L12 MnNi3 in Pm-3m by GGA-PBE => elastic stiffness c44 130.7 GPa, largest atomic spin magnetic moment 3.241 Bohr magnetons, direction-averaged Drude plasma frequency 5.147 eV, ⟨ρλ⟩ (orientational average) 7.938 10⁻¹⁶ Ω m², ν$_{VRH}$ 0.276, speed of sound (longitudinal, polycrystalline) 5.867 km/s; vs experimental value: ordered moment = 3.2 μB (for Mn, ordered alloy)
GaB6As5Sb2 in R3m by GGA-PBEsol => electronic DOS in a window of about ±0.4 eV centered on the Fermi energy 0.047 states/eV per atom
ZrN in P63/mmc by PET-OMat-S (machine-learned potential) => mean atomic volume 12.6 Å^3/atom; vs experimental value: ZrN (Fm-3m): volume = 11.99 Å³/atom (diffraction)
Ge3Si3N8 in Pm, +1% uniaxial strain along [001], other dimensions held by rev-vdW-DF2 (remark: doubtful) => hole effective mass (harmonic mean over directions) 1.273 m_0
ordered InSb$_{0.5}$As$_{0.5}$ in P$\bar{4}$m2 by r2SCAN+D3(BJ) (remark: doubtful: it includes the strain energy of another functional's geometry) => energy relative to the I$\bar{4}$2d phase 14.39 meV per atom
GaAlPSb in R3m, +2% biaxial strain in the (0001) plane by MACE-MPA-0 (machine-learned potential) => lowest zone-center optical phonon frequency (negative if imaginary) 69.04 cm^-1
Al$_{3}$B$_{3}$N$_{5}$P in P3m1, under 2 GPa by HSE06 hybrid DFT => computed band gap 0.00 eV
Sn3Ge2C in P3m1, -3.6% biaxial strain in the (0001) plane by PBEsol+SOC => electronic DOS in a window of about ±0.2 eV centered on the Fermi energy 0.300 states/eV per atom
MoNb3O8 in Cm, at 6 GPa by GGA-PBEsol => electronic DOS in a window of about ±0.4 eV centered on the Fermi energy 0.206 states/eV per atom
CdSnO3 in Pnma by DFT-LDA (remark: doubtful: it includes the strain energy of another functional's geometry) => formation enthalpy -1.78 eV/atom
GdB$_{3}$C$_{3}$ in R3m by GGA-PBEsol (remark: doubtful) => largest atomic spin magnetic moment 6.782 Bohr magnetons
BaGa$_{2}$ in P4/nmm by PET-OMAD-S (machine-learned potential) => lowest zone-center optical phonon frequency (negative if imaginary) 64.13 cm^-1